DFT results

DFT-PBEsol predicts that orthorhombic CaYb (Pmmn) (remark: doubtful) has a density of states N(E) averaged over approximately EF ± 0.2 eV of 1.056 states/eV per atom.
DFT-PBE gives tetragonal bismuth orthoniobate (BiNbO4) (P-4m2) a volume per atom of 12.9 Å³ per atom. When BiNbO4 (P-1) is measured, the volume is 13.55 Å³/atom (diffraction).
DFT-PBE gives In2Al2AsSb3 (Imm2) (at 0.5 GPa) a density of states N(E) averaged over approximately EF ± 0.2 eV of 0.489 states/eV per atom.
DFT (r2SCAN) predicts that tetragonal NiCu2 (I4/mmm) ((001) plane strained biaxially by +1.6%) has a wavenumber of the lowest-lying optical phonon at the Brillouin zone centre (negative if imaginary) of 171.2 1/cm.
DFT-PBE gives triclinic Zn4SnGeSi2N8 (P1) (uniaxially strained by -2% along [100]) a longest Sn bond length in the first coordination shell of 2.067 Å and a mean transverse normal strain of 0.451 %.
DFT (r2SCAN) predicts that YScPb (I4/mmm) (on the lattice of YScGe) has a density of states N(E) averaged over approximately EF ± 0.2 eV of 1.085 states/eV per atom.
PET-MAD-S 1.6 (machine-learned potential) gives monoclinic Hg4S3Te (Cm) a Hill shear modulus of 12.59 GPa, a Young's modulus (Voigt–Reuss–Hill average) of 34.70 GPa, a Poisson's ratio (Hill) of 0.378, a longitudinal sound speed in the polycrystalline material of 2.920 km s⁻¹, a transverse wave speed cT in a polycrystalline solid of 1.294 km s⁻¹ and a θD from the mean sound velocity of 142.6 K.
DFT-PBEsol predicts that tetragonal PbAl2TiO6 (P4/mmm) (remark: doubtful) has a CBM effective mass of 1.13 mₑ.
MACE-MPA-0 (machine-learned potential) predicts that tetragonal Pd5CdSe (P4/mmm) has a volume per atom of 17.0 Å³ per atom.
DFT (r2SCAN) predicts that rhombohedral MgZnSn2O6 (R3) has a volume per atom of 11.3 Å³ per atom.
DFT-PBE predicts that GeSi2O6 (C2) (+1% uniaxial strain along [010]) has a calculated smallest valence-to-conduction band gap at the same k-point of 4.752 eV.
DFT-PBE predicts that rhombohedral Al2CS (R-3m) (uniaxially strained by +1% along [1-100]) has a density of states N(E) averaged over approximately EF ± 0.2 eV of 0.036 states/eV per atom, an energy difference ΔE with respect to the unstrained lattice of 1.184 meV per atom and a uniaxial tensile stress (negative in compression) of 3.144 GPa.
DFT (LDA) predicts that WTaSi4 (Pmma) has a D_calc of 9.463 g/cm^3, a mean distance to the closest neighbouring atom of 2.598 Å, a lattice parameter a of 4.094 Å, a b lattice parameter of 3.245 Å, a cell length c of 12.60 Å and an average distance from the W site to its 10 nearest neighbors of 2.616 Å.
DFT-PBEsol predicts that B2 nickel monoaluminide (Pm-3m) has a compression modulus of 173 GPa. Experiment gives NiAl (Pm-3m) a bulk modulus of 166 GPa.
DFT-PBE gives tetragonal La2PtO4 (I4/mmm) (at p = 2 GPa) a volume per atom of 15.0 Å³ per atom.
MACE-MPA-0 (machine-learned potential) predicts that Ag3In4Sn (Pm) has a volume per atom of 23.6 Å³ per atom.
DFT-PBE predicts that trigonal Mg4SeTe3 (P3m1) ((0001) plane strained biaxially by +0.5%) has a total (electronic + ionic) dielectric constant of 8.1.
r²SCAN+rVV10 predicts that rhombohedral GeGa2Te4 (R-3m) (remark: doubtful: it includes the strain energy of another functional's geometry) has a heat of formation of -0.17 eV atom⁻¹.
PET-OMat-S (machine-learned potential) gives rhombohedral Li7NbO6 (R3) ((0001) plane strained biaxially by +2%) a volume per atom of 9.7 Å³ per atom.
DFT (LDA) predicts that cubic lanthanum monoarsenide (LaAs) (Fm-3m) (in the LaSb lattice) (remark: doubtful: the gap is so narrow that the bands may be crossed or inverted) has a calculated band gap of 0.09 eV.
DFT-PBE predicts that RuNi3Ge2Si2 (Pm) has a volume per atom of 13.4 Å³ per atom.
DFT-PBE gives rhombohedral Sc2CaHfO6 (R3) a hole conductivity effective mass (directional harmonic mean) of 2.178 mₑ.
HSE06@PBE gives monoclinic InGaO3 (C2/m) a calculated band gap of 3.10 eV. Experiment gives it a band gap of 3.3 eV (β-Ga2O3 type, approximate).
DFT-PBE predicts that monoclinic Sr2RuSnO6 (C2/m) (uniaxially strained by +3% along [001]) has a calculated band gap of 0.00 eV.
MACE-MPA-0 (machine-learned potential) predicts that monoclinic Sc5AlN6 (P2/m) (uniaxially strained by -3% along [001]) has an energy difference ΔE with respect to the unstrained lattice of 12.89 meV per atom and a uniaxial tensile stress (negative in compression) of -12.38 GPa.
DFT (LDA) predicts that 1T-stannic selenide ((0001) plane strained biaxially by -0.5%) has an energy difference ΔE with respect to the unstrained lattice of 0.457 meV per atom and a half-trace of the in-plane stress tensor (compression negative) of -0.599 GPa.
WC gives a sheet of GeO a CBM depth below vacuum of 3.48 eV.
DFT-PBEsol gives tetragonal NbZr2O6 (I4/mmm) ((110) plane strained biaxially by +2.4%) a lattice parameter a of 3.586 Å, a cell length c of 15.36 Å, a D_calc of 6.248 g/cm^3, a mean distance to the closest neighbouring atom of 2.195 Å, a shortest center-to-vertex distance in the Zr coordination polyhedron of 2.212 Å and a longest Zr bond length in the first coordination shell of 2.217 Å.
MACE-MPA-0 (machine-learned potential) predicts that monoclinic TiVO4 (Pc) (+1.5% strain along [001], no Poisson relaxation) has an energy difference ΔE with respect to the unstrained lattice of 1.860 meV per atom and a uniaxial tensile stress (negative in compression) of 3.715 GPa.
PBE+D3(BJ) predicts that monoclinic Sn4S5Se3 (Pm) has a volume per atom of 23.7 Å³ per atom.
DFT-PBE predicts that monoclinic Nb2MoGe2Si4 (Cm) has a density of states N(E) averaged over approximately EF ± 0.2 eV of 0.310 states/eV per atom.
HSE03 predicts that tetragonal Ba2RuNbO6 (P4/mmm) (uniaxially strained by +3% along [110]) has a calculated band gap of 0.00 eV.